hybrid DFT (HSE06) gives In7Te10 [R32] (-0.75% isotropic strain within the (0001) plane) a calculated smallest direct gap of 1.788 eV.

DFT (r2SCAN) gives Mo4Rh8Co3Ni [Cm] (+2% isotropic strain within the (010) plane) (remark: doubtful) a volume of 13.7 Å³/atom.

EV93 predicts that C7H8N4Te [P2_1] (remark: doubtful) has a mean electron effective mass of 5.44 m_e.

DFT (r2SCAN) predicts that H3GaNF3 [Aem2] (remark: doubtful) has a hole mass (harmonic mean over directions) of 4.186 m_e.

DFT (r2SCAN) predicts that AuGaGeSe4 [I-4] has an elastic constant C33 of 62.58 GPa, an elastic constant C44 of 26.30 GPa, a Poisson's ratio (Hill average) of 0.278, a longitudinal speed of sound in a polycrystal of 3.324 km/s, a transverse speed of sound in a polycrystal of 1.844 km/s and an elastic Debye temperature of 209.1 K.

r²SCAN+D3(BJ) gives C12H10Cl2CdN2O4 [P-1] a formation energy of -0.46 eV/atom.

rSCAN predicts that C10H8N2 [P21/c] (+3% uniaxial strain along [001]) (remark: doubtful) has a mean electron effective mass of 6.46 m_e.

rVV10 gives C10H12As2O4 [P-1] a bulk modulus of 13 GPa.

r²SCAN+D3(BJ)-ATM predicts that C6H3F3 [C2/c] (at 1 gigapascals) has a volume of 10.0 Å³/atom. As measured, C6H3F3 (C2/c) at ambient pressure has a volume of 11.65 Å³/atom (233 K, diffraction).

CHGNet 0.3.0 (machine-learned potential) gives MgV2TaO6 [R3] (remark: without LO-TO splitting) a highest zone-center phonon frequency of 597 cm-1.

optB88-vdW gives Ti2SiMoC4 [C2/m] a calculated band gap of 0.00 eV.

DFT-PBEsol gives Ti2Ag3 [I4/mmm] (at 5 gigapascals) a density of states within about 0.2 eV of the Fermi level of 0.947 states/eV per atom, a spin polarisation near the Fermi level of -6.02 % and a largest spin moment on one atom of 0.481 μB.